Crystal  Space group  System  Functional  Cell volume per atom [Å³/atom]  observed
Al4GeO8  C2/m, no. 12  -  MACE-MPA-0+D3(BJ) (machine-learned potential)  10.0  -
Pd6Ti2ZrMg3  Immm, no. 71  -  r2SCAN  16.2  -
TiHfSe2Te2  Pm, no. 6  +1% (100) biaxial strain  r²SCAN+rVV10  26.8  -
CaSiAs2  I-42d, no. 122  -  AM05  23.6  -
AlB2-type CaSi2  -  -  PBEsol  19.8  CaSi2 (P-3m1): volume 22.25 Å³/atom (diffraction)
Ga5FeHf  P4/mmm, no. 123  ε_[100] = -3.6%, uniaxial  PET-OMAD-S (machine-learned potential)  15.3  -
AlGa2BSb4  P3m1, no. 156  +1% (0001) biaxial strain  rev-vdW-DF2  27.7  -
CuMo3Ti4  Pmmm, no. 47  -  MACE-MPA-0 (machine-learned potential)  15.5  -
AlCuNiZr  P-3m1, no. 164  -  PBEsol  14.6  -
RuNiSrGe2  I-4m2, no. 119  +3% (001) biaxial strain  HSE06  18.8  -
InGeSb  P3m1, no. 156  -  r2SCAN  26.0  -
VTi2Si2  P4/mbm, no. 127  -  MS-PBEl  14.6  -
NiS  Fm-3m, no. 225  -  HSE06  12.9  NiS (R3m): volume 13.96 Å³/atom (diffraction)
ZnZrMg  P4/nmm, no. 129  +2.4% (001) biaxial strain  HSE06  19.7  -
Al2NP  R3m  -1.5% biaxial strain in the (0001) plane  HSEsol  14.4  -
chalcopyrite GaCuS2  I-42d, no. 122  ε_[110] = -3%, uniaxial  r2SCAN  18.3  unstrained GaCuS2 (I-42d): volume 18.72 Å³/atom (diffraction)
Cd3ZnSe2Te2  Amm2, no. 38  -  PBEsol  29.5  -
PbGe8Si3  P3m1, no. 156  -  LDA  22.8  -
MgBaSe2  Cm, no. 8  -  SevenNet-l3i5 (machine-learned potential)  28.2  -
In7Sb2  P-31m, no. 162  -  PBEsol  26.0  -
SnCu3  Immm, no. 71  -  r²SCAN+rVV10  13.8  SnCu3 (Cmcm): volume 14.29 Å³/atom (293 K, diffraction)
open-framework Si (Si24)  Cmcm  -0.5% biaxial strain in the (010) plane  SCAN+rVV10  21.2  unstrained Si (Fd-3m): volume 20.02 Å³/atom (300 K, diffraction)
Mg2Be2Se3S  Cm, no. 8  -  r2SCAN  20.6  -
RhAuO2  P6_3/mmc, no. 194  -  N12  12.6  -